We ran r²SCAN on Tl3VSe4 (I-43m, no. 217) ((111)-plane biaxial strain: +4.5%) and found that its lowest zone-center optical phonon frequency (negative if imaginary) is 25.86 cm⁻¹, its mean electronic dielectric constant ε∞ is 7.778 and its n∞ (orientational average) is 2.789.
We ran MACE-MPA-0 (machine-learned potential) on Au3AgCu2 (P4/mmm, no. 123) and found that its lowest zone-center optical phonon frequency (negative if imaginary) is 47.99 cm⁻¹.
As measured, unstrained SiO2 (P3121) has a volume of 12.58 Å³/atom (diffraction). We ran non-SCC DFTB (tight binding) on beta-cristobalite SiO2 (I-42d) (+3% biaxial strain in the (100) plane) and found that its volume is 15.0 Å³/atom.
When BaSrZr2O6 (I-42m, no. 121) is calculated with LDA, the CBM effective mass is 0.66 mₑ.
When MnFe2ZnN (P4/mmm, no. 123) ((110)-plane biaxial strain: +2%) is calculated with PBEsol+SOC, the net magnetic moment μ is 1.40 μ_B/atom.
When LaLu2Ga2 (Fmmm) is calculated with OFR2, the DOS near EF (about ±0.4 eV) is 0.787 states/eV per atom.
When Sr3Lu4O9 (R3, no. 146) is calculated with TASK, the CBM effective mass is 0.46 mₑ.
We ran LDA on WMoRhRu (Pmmm) and found that its formation enthalpy is -0.08 eV per atom.